Simulation summary

Ga2PAs in P3m1 by GFN1-xTB (tight binding) -> elastic stiffness c44 29.40 GPa, VRH Poisson's ratio 0.276, Vickers hardness H_V from an empirical formula 4.988 GPa, longitudinal sound velocity v_l (polycrystalline) 4.933 km/s, transverse elastic wave velocity in the polycrystal 2.743 km/s, θ_D from the mean sound velocity 318.9 K
BaFeC₂O₆ in R3̄c, No. 167 by PBE+U -> formation energy from the elements -2.2 eV atom⁻¹
Zr₃AlC₂ MAX phase in P6₃/mmc, No. 194 by PBEsol+SOC -> DOS near E_F (about ±0.4 eV) 0.303 states/eV per atom
HfZrO₄ (HZO) in P4̄m2, No. 115, under biaxial strain of -2% in the (001) plane by PBEsol -> E_strained − E_unstrained 17.34 meV/atom, mean in-plane stress (negative in compression) -12.63 GPa
Zr₃GeO₈ in Pmmm, No. 47 by PBEsol -> hole conductivity effective mass (directional harmonic mean) 1.940 m_e
CuAu-ordered GaAlN2 in P-4m2 by PBE -> bulk modulus K 182 GPa
isoferroplatinum (Pt₃Fe) by r²SCAN (remark: not the ground state) -> DOS near E_F (about ±0.2 eV) 0.742 states/eV per atom, average v_F 4.232 10⁵ m/s, spin polarisation of the electronic states near the Fermi level -23.69 %, maximum atom-resolved spin moment 3.529 Bohr magnetons; vs experiment: ordered moment 3.3 μB (for Fe, neutron diffraction)
Ga₄AlP₂Sb₃ in R3m, No. 160 by PET-OMat-S (machine-learned potential) -> bulk modulus K 53 GPa
Hf₃ZrS₅Se₃ in Cm, No. 8 by r²SCAN+D3(BJ)-ATM -> CBM effective mass 0.59 m_e
Li₈SiGeO₈ in Amm2, No. 38, +1.6% uniaxial strain parallel to [010] by PBE+D3(BJ) -> hole conductivity effective mass (directional harmonic mean) 2.673 m_e
KNaFe₄As₄ in Cmmm, No. 65, antiferromagnetic order between adjacent (001) planes by LDA -> net spin moment 0.2 μ_B/atom
MgHgAsBr in R3m by PBEsol -> formation energy from the elements -0.4 eV atom⁻¹
In3GaN4 in P3m1, +2% biaxial strain in the (0001) plane by PBE -> strain perpendicular to the (0001) plane -1.295 %
B2 LuIr by r²SCAN -> volume per atom 19 Å³/atom; vs experiment: volume 18.46 Å³/atom (diffraction)
In2Sb2Se3Te3 in Imm2, -2% uniaxial strain along [001] by r²SCAN -> E_strained − E_unstrained 1.349 meV/atom, applied uniaxial stress (σ > 0 for tension) -0.736 GPa
cubic perovskite BaNbO₃ by PBE -> volume per atom 14 Å³/atom; vs experiment: volume 13.18 Å³/atom (diffraction)
PbGe3 in P63mc by PET-OMat-S (machine-learned potential) -> formation energy from the elements 0.2 eV atom⁻¹
Ag2VGeO5 in P4/nmm by PBE+U -> maximum atom-resolved spin moment 1.070 Bohr magnetons
NiAsS₃, atomically thin sheet, in the unit cell of NiPS₃ by PBE -> vacuum work function 5.0 eV
Ba₂ZrPbO₆ in P4/mmm, No. 123, under biaxial strain of -1% in the (110) plane by r²SCAN -> computed E_g (direct) 2.009 eV
Ge₂SbGaTe₅ in P3m1, No. 156, under biaxial strain of -1.5% in the (0001) plane by rev-vdW-DF2 -> volume per atom 28 Å³/atom
NiAl₂ in Immm, No. 71, shear strain of +3.6% between the [010] and [001] directions by PBE -> DOS near E_F (about ±0.2 eV) 0.275 states/eV per atom, average v_F 7.555 10⁵ m/s, E_strained − E_unstrained 5.886 meV/atom, shearing stress 3.883 GPa
PtCuAl in Imm2, No. 44 by r²SCAN -> computed band gap E_g 0.0 eV
YTe (yttrium monotelluride) in P6̄m2, No. 187 by PET-OMAD-S (machine-learned potential) -> formation energy from the elements -1.4 eV atom⁻¹